Simulation summary

Crystal, Symmetry, experimental value, Theory, Volume [Å³ per atom]
NdCu2Ga2, "I4/mmm, No. 139", -, r²SCAN, 17.7
ThRu2Ge2, I4/mmm, -, r²SCAN, 18.2
Mg2Al2Se3S2, "P-3m1, No. 164", -, optB86b-vdW, 22.1
HgZn2Te3, "Cc, No. 9", -, r2SCAN+rVV10, 30.2
Li4AlTiSi2O8(PO4), Cc, -, r²SCAN, 10.4
Au3In20VSe32, Cm, -, r2SCAN+rVV10, 28.3
Tm2V3Ge4, "P21/c, No. 14", -, r²SCAN, 17.1
PuPt, "Cmcm, No. 63", -, r²SCAN, 23.2
ordered TiGe0.5Si0.5, "P21/m, No. 11", -, PBEsol, 15.1
CuCrSbO6, P42nm, -, r2SCAN+U, 10.2
Ho4In3, "R-3, No. 148", -, r2SCAN+rVV10, 26.2
Sc8As4Se3, C2/m, -, r2SCAN+rVV10, 21.1
orthorhombic perovskite bismuth indate, "Pna21, No. 33", volume = 13.99 Å³/atom (diffraction), r2SCAN+rVV10, 13.9
gadolinium indate, "P63/mmc, No. 194", "GdInO3 (P63cm): volume = 14.27 Å³/atom (273 K, diffraction)", r²SCAN, 14.5
Ga3Se2S2, "C2/m, No. 12", -, r2SCAN+rVV10, 19.5
K2NiF4-type dicalcium silicate, "I4/mmm, No. 139", Ca2SiO4 (P21/c): volume = 12.32 Å³/atom (diffraction), r2SCAN+U, 10.6